Computed values

Task: estimate the r²SCAN-L result for Al7Cu in P4/mmm.
Answer: calculated VBM–CBM gap 0.00 eV

Q: What does HSE12 give for AlMoMn in P4/nmm?
A: The stiffness matrix element C33 is 275.1 GPa, the stiffness matrix element C44 is 82.03 GPa, the Voigt-Reuss-Hill Poisson ratio ν_VRH is 0.270, the polycrystalline longitudinal sound velocity is 6.552 km s⁻¹, the S-wave velocity of the polycrystalline material is 3.678 km s⁻¹ and the elastic Debye temperature θ_D is 513.3 K.

Q: What does rVV10 give for CdI2-type silicon disulfide ([11-20] axis strained uniaxially by +1%) (remark: without LO-TO splitting)?
A: The highest optical phonon frequency at Γ is 538 1/cm.
In experiments on unstrained SiS2 (bulk chain structure of edge-sharing tetrahedra, Ibam), the highest zone-centre phonon is 630 cm⁻¹ (Raman).

Task: estimate the PET-OMat-S (machine-learned potential) result for HfZrAuZn in P4mm.
Answer: bulk elastic modulus 112 GPa

Task: estimate the GFN1-xTB (tight binding) result for ordered In0.5Al0.5P0.75As0.25 in R3m (remark: without LO-TO splitting).
Answer: highest optical phonon frequency at Γ 389 1/cm

Task: estimate the PBEsol result for MoTaCN in R3m.
Answer: stiffness matrix element C13 203.9 GPa, stiffness matrix element C33 404.2 GPa, stiffness matrix element C44 25.58 GPa, intraband plasma frequency ω_p (isotropic average) 5.660 eV, intraband plasma frequency ω_p (E ∥ ab) 6.675 eV and intraband plasma energy for polarisation parallel to the c axis 2.644 eV

Task: estimate the r²SCAN+rVV10 result for CuSnSeS2 in C2/m (remark: without LO-TO splitting).
Answer: highest optical phonon frequency at Γ 367 1/cm

Q: What does rev-vdW-DF2 give for AlAuS2 in C2/c?
A: The harmonic mean of the directional hole effective masses is 0.445 m₀.

Task: estimate the PBEsol result for ordered Mg0.4Zn0.6S0.4Te0.6 in R3m.
Answer: bulk elastic modulus 50 GPa

Task: estimate the r²SCAN+D3(BJ) result for ordered Zr1.5Ti1.5Te2 in Amm2.
Answer: softest optical mode frequency at q = 0 (negative if unstable) 64.54 1/cm

Task: estimate the r2SCAN result for LaLuTa2O8 in C2.
Answer: D_calc 8.681 g/cm^3, average nearest-neighbor distance 1.969 Å, cell parameter a 7.078 Å, lattice parameter b 11.14 Å, cell length c 5.095 Å and conventional-cell β 130.0 deg

Q: What does SevenNet-0 (machine-learned potential) give for BaMgIn3 in I-4m2?
A: The V/N is 30.6 Å3/atom.

Q: What does PBEsol give for Bi3GaIn2 in Cm?
A: The avg. NN distance at the Ga site (5 neighbors) is 2.984 Å.

Task: estimate the rVV10 result for trigonal Se in P3121 (+2% uniaxial strain along [0001]) (remark: without LO-TO splitting).
Answer: highest optical phonon frequency at Γ 187 1/cm
When unstrained Se (trigonal, P3121) is measured, the highest zone-centre phonon is 233 cm⁻¹ (vibrational spectroscopy).

Task: estimate the MACE-MPA-0 (machine-learned potential) result for CuAg2AsTe4 in I-4.
Answer: softest optical mode frequency at q = 0 (negative if unstable) 29.41 1/cm

Q: What does HSE06 give for PbSn3SSe2Te in Pmm2 (remark: doubtful: the cell and its end members may not have kept one structure)?
A: The enthalpy of mixing ΔH_mix from the Pmm2 end members Pb4SSe2Te and Sn4SSe2Te is -1.264 meV per atom.

Q: What does HSE06 give for In2Zn2LuY3 in I4mm?
A: The polycrystalline longitudinal sound velocity is 4.114 km s⁻¹, the S-wave velocity of the polycrystalline material is 2.410 km s⁻¹ and the elastic Debye temperature θ_D is 274.4 K.

Task: estimate the PBEsol result for Au3BaSi in I4mm.
Answer: DOS within ~0.2 eV of E_F 0.400 states/eV per atom, intraband plasma frequency ω_p (isotropic average) 4.077 eV, intraband plasma frequency ω_p (E ∥ ab) 4.030 eV, intraband plasma energy for polarisation parallel to the c axis 4.170 eV, direction-averaged ρλ 18.20 10⁻¹⁶ Ω m² and resistivity–mean free path product in the basal plane 18.02 10⁻¹⁶ Ω m²

Q: What does r2SCAN give for Ru in R-3m?
A: The V/N is 13.5 Å3/atom.
In the lab, Ru (P63/mmc) shows a volume of 13.55 Å³/atom (diffraction).

Q: What does HSE06 give for ordered Cd0.75Hg0.25TlCl in I-42m (+1.2% (001) biaxial strain)?
A: The E_strained − E_unstrained is 1.139 meV per atom and the average of the two in-plane principal stresses (tension taken as positive) is 0.474 GPa.

Task: estimate the PBEsol result for GaPt2Mn in Fm-3m.
Answer: E_f -0.43 eV/atom

Task: estimate the HSE06 result for ScYLi2SeS3 in Pm.
Answer: calculated VBM–CBM gap 2.55 eV

Task: estimate the r2SCAN result for NaZrO3 in C2/m.
Answer: electron band mass 1.47 m₀

Q: What does PBEsol+DMFT give for shandite-type In2Ni3Se2 (-2.25% (11-20) biaxial strain)?
A: The long-time d-shell moment in the paramagnet (maximum over sites) is 0.070 Bohr magnetons, the largest equal-time local magnetic moment of any d shell is 0.980 Bohr magnetons and the quasiparticle mass enhancement is 1.279.